* Hf4B2GeZn [P-6m2]: PET-MAD-S 1.6 (machine-learned potential) incompressibility 109 GPa
* CrAsS2 [C2/m], lattice parameters set to CrSbS2 values: DFT-HSE06 near-Fermi-level density of states (DOS, window half-width ≈ 0.4 eV) 0.165 states/eV per atom, maximum local spin moment 2.964 μ_B
* CsCoS2 [Immm]: DFT-r2SCAN atomic volume 29.2 Å³ per atom
* PSeCl [P21/m]: RPA@r2SCAN (remark: doubtful: it includes the strain energy of another functional's geometry) E_f -0.17 eV per atom
* Ta6HfRu [I4/mmm]: RPA@r2SCAN E_f -0.06 eV per atom
* Fe4Pt3Ni [Pmmm]: DFT-PBEsol mass density 14.08 g/cm³, ⟨dNN⟩ 2.581 Å, a-axis length 3.705 Å, b-axis length 3.726 Å, c-axis lattice parameter 7.410 Å, mean distance between the Pt site and its first-shell neighbors 2.742 Å
* GaCl3 [P-1], external pressure of 8 GPa: DFT (LDA) atomic volume 18.7 Å³ per atom [lab value: GaCl3 (C2/m) at ambient pressure: volume = 29.31 Å³/atom (diffraction)]
* Mn3Al2Si [Cmmm], on the lattice of Mn3Al2Ge: DFT-r2SCAN magnetization M 1.30 μB/atom